First-principles data

Crystal, Space group, Case, Theory, Result, experiment
ordered RbNa0.5Li0.5Te, "P-4m2, no. 115", "gap: HSE06, wavelength: 589, thickness: 500", "an independent-particle absorption spectrum (r2SCAN+rVV10, shifted to HSE06's gap)", Abbe number 10.8, -
LiSrVO4, Pna21, -, DFT-r2SCAN, net moment 0.00 μB per atom, -
Co4FeSi2Ti, "I4_1/amd, no. 141", -, DFT-r2SCAN, energy of formation -0.53 eV per atom, -
I2NbTe2Zr, "Imm2, no. 44", -, DFT-HSE06, calculated band gap 1.10 eV, -
lead fluoride, "P4_2/mnm, no. 136", -, r2SCAN+rVV10, volume 20.1 Å³ per atom, PbF2 (Fm-3m): volume = 17.46 Å³/atom (diffraction)
Ti6ZnGa, Fm-3m, -, DFT-r2SCAN, density 5.43 g/cm³; energy above competing phases 5 meV/atom; cohesive energy 4.29 eV/atom; states at Fermi level 0.81 per eV per atom, -
Br6CaCs2Ni, "P-6m2, no. 187", -, DFT-r2SCAN, energy of formation -1.75 eV per atom, -
GePdS, "Cc, no. 9", -, r2SCAN+rVV10, density 6.43 g/cm³; energy above competing phases 57 meV/atom; cohesive energy 4.32 eV/atom, -
cubic K2LiAlF6, Fm-3m, "gap: HSE06, wavelength: 150, thickness: 500", "r2SCAN with independent particles and HSE06's gap, at long wavelengths", long-wave refractive index by independent particles 1.42; long-wave birefringence by independent particles 0.000, "K2LiAlF6 (phase not stated): refractive index = 1.391 (single crystal, at 589 nm, in the basal plane)"
Cs3Ta2Te6, "Cmmm, no. 65", -, DFT-PBE, net moment 0.00 μB per atom, -
ordered CsIn0.5Ga0.5Br3, "Fm-3m, no. 225", -, r2SCAN+rVV10, energy of formation -1.36 eV per atom, -
TcN4Cl2, C2/m, -, r2SCAN+rVV10, net moment 0.00 μB per atom, -
La2N2S3Y2, "C2/m, no. 12", no spin, DFT-PBE, energy of formation -1.95 eV per atom, -
cobalt chloride, "I4_1/amd, no. 141", -, r2SCAN+rVV10, volume 20.4 Å³ per atom, CoCl2 (R-3m): volume = 21.09 Å³/atom (diffraction)
FeKSe2, "C2/c, no. 15", -, DFT-r2SCAN, volume 28.1 Å³ per atom, -
InRbS2, "I-4m2, no. 119", -, "HSE06, on r2SCAN's cells", HSE06 gap's slope with pressure 105.3 meV per GPa, -
potassium bisulfate, "P2_12_12_1, no. 19", -, "G₀W₀@r2SCAN, before the exciton", "calculated band gap by G0W0, before the exciton 9.52 eV", -
alpha-beryllium oxide, -, -, DFT-PBE, shear modulus 154 GPa; Young's modulus 371 GPa, "shear modulus = 162 GPa (bromellite, 298 K), Young's modulus = 352 GPa (ceramic, 99.5% BeO)"
MnN2W, "P6_3/mmc, no. 194", -, DFT-r2SCAN, energy of formation -0.63 eV per atom, -
Ni7Te3, I4/mmm, -, r2SCAN+rVV10, calculated band gap 0.00 eV, -
NaMgPO4·H2O, "Pmn2_1, no. 31", -, DFT-HSE06, calculated least direct gap 6.65 eV, -
GeSi2O6, C2, -, r2SCAN0, calculated least direct gap 8.35 eV; density 3.23 g/cm³; energy above competing phases 26 meV/atom, -
magnesium stannide, "I4/mmm, no. 139", -, DFT-PBE, volume 23.9 Å³ per atom, Mg2Sn (Fm-3m): volume = 25.73 Å³/atom (diffraction)
calcite lutetium borate, "R-3c, no. 167", -, r2SCAN+U, energy of formation -3.41 eV per atom, -
thallium indium diselenide, "Cm, no. 8", -, rev-vdW-DF2, energy of formation -0.47 eV per atom, -
Cr3NO5W, "P1, no. 1", -, r2SCAN+U, largest atomic moment 2.44 μB; magnetisation 0.00 T; lead of parallel spins over the best other order -46 meV per magnetic atom, -
strontium titanate, "R-3c, no. 167", -, DFT-HSE06, volume 11.8 Å³ per atom, SrTiO3 (Pm-3m): volume = 11.91 Å³/atom (diffraction)
FePTa, "Pnma, no. 62", -, DFT-PBE, volume 12.7 Å³ per atom, -
Fe2H3MnO10Sn2, "Pmn2_1, no. 31", -, r2SCAN+U, density 5.45 g/cm³, -
K2LiSb2Sc, "Ibam, no. 72", -, DFT-r2SCAN, energy of formation -0.87 eV per atom, -
Co3H2Y, "R-3m, no. 166", -, PBEsol+DMFT at 600 K with a fixed double counting, "magnetic ions' share of the states at the poorer edge of the gap by DMFT, taken as 0 if there is no gap or a wide band sets it 0.0 %; mean lasting moment of the Co atoms by DMFT 0.5 μB", -
GePdSe, "Pca2_1, no. 29", -, r2SCAN+rVV10, volume 18.5 Å³ per atom, -